{"compound": "HfSi2N4", "space_group": "Pm", "system": "Ga substituting for Si (site 4 of 4), 12.5% Ga", "method": "DFT-LDA", "remark": "doubtful: the moment doesn't fit the electron count, so bands are partly filled on this k-mesh", "total spin moment per cell [μB]": 0.684, "maximum spin magnetic moment on a single atom [μB]": 0.126}
{"compound": "Cs6InAs3", "space_group": "P21/m", "method": "HSE06@PBE", "computed energy gap [eV]": 1.16}
{"compound": "ZnPS3", "space_group": "C2/m", "method": "BLYP+D3", "harmonic mean of the directional hole effective masses [m_0]": 0.640}
{"compound": "MgZnSSe(11-20) surface", "space_group": "R3m", "system": "slab thickness = 4.0 Å", "method": "r2SCAN meta-GGA", "surface formation energy [J/m²]": 0.39}
{"compound": "ZrSiTe (zirconium silicon telluride)", "space_group": "P4/nmm", "system": "(100) surface plane, slab thickness = 5.5 Å", "method": "rSCAN", "remark": "doubtful: it includes the strain energy of another functional's geometry", "surface formation energy [J/m²]": 1.52}
{"compound": "Mg2PdAg", "space_group": "P4/mmm", "method": "DFT (PBEsol)", "average DOS within approximately ±0.4 eV of the Fermi level [states/eV per atom]": 0.350}
{"compound": "Al2B2N3P(010) surface", "space_group": "Cm", "system": "slab thickness = 4.0 Å", "method": "r2SCAN meta-GGA", "electron affinity [eV]": 4.22}
{"compound": "diamond cubic Si", "space_group": "Fd-3m", "system": "(110) surface, 9.7 Å film, hydrogen-capped", "method": "HSE06 hybrid DFT", "computed energy gap [eV]": 1.74, "experiment": "bulk Si (Fd-3m): band gap = 1.11 eV (300 K)"}
{"compound": "Mg2ZnO3 (magnesium zinc oxide)", "space_group": "P-3m1", "system": "(11-20) surface plane, slab thickness = 9.0 Å", "method": "DFT (PBEsol)", "surface formation energy [J/m²]": 2.03}
{"compound": "Ga2AlPAs2", "space_group": "Imm2", "method": "DFT (PBE)", "a [Å]": 4.005, "lattice parameter b [Å]": 12.01, "unit-cell parameter c [Å]": 5.658, "D_calc [g/cm³]": 4.236, "avg. NN distance rNN [Å]": 2.423, "minimum atomic pair distance r_min [Å]": 2.394}
{"compound": "face-centered cubic metallic silver", "system": "neutral Ag self-interstitial, 27 atoms/cell", "method": "SCC-DFTB (tight binding)", "average DOS within approximately ±0.4 eV of the Fermi level [states/eV per atom]": 0.349}
{"compound": "intermetallic CuAl7", "space_group": "P2/m", "system": "Pb dopant on an Al site (site 2 of 5), on 1 of 28 sublattice sites", "method": "DFT (PBEsol)", "a [Å]": 4.907, "lattice parameter b [Å]": 2.874, "unit-cell parameter c [Å]": 9.213, "average nearest-neighbor distance at the 12-coordinate dopant site [Å]": 2.973, "relative variation of the volume per atom [%]": 3.113}
{"compound": "MgFeF4 (magnesium iron fluoride)", "space_group": "Cmmm", "method": "DFT (PBEsol)", "maximum spin magnetic moment on a single atom [μB]": 3.668}
{"compound": "H2CdO2", "space_group": "P-3m1", "system": "nanosheet, 3L", "method": "rev-vdW-DF2", "computed energy gap [eV]": 1.79, "experiment": "H2CdO2 (P-3m1): band gap = 4.45 eV (nanostructure, 40 nm, optical absorption)"}
{"compound": "Pb4SeSTe2", "space_group": "P2/m", "method": "MACE-MPA-0 (machine-learned potential)", "ΔE_mix vs. R-3m Pb2SeTe and R-3m Pb2STe [meV/atom]": 1.205}
{"compound": "HfTiSi4", "space_group": "F222", "system": "Mg substituting for Ti, 1 in 6", "method": "DFT (PBE)", "average DOS within approximately ±0.4 eV of the Fermi level [states/eV per atom]": 0.364}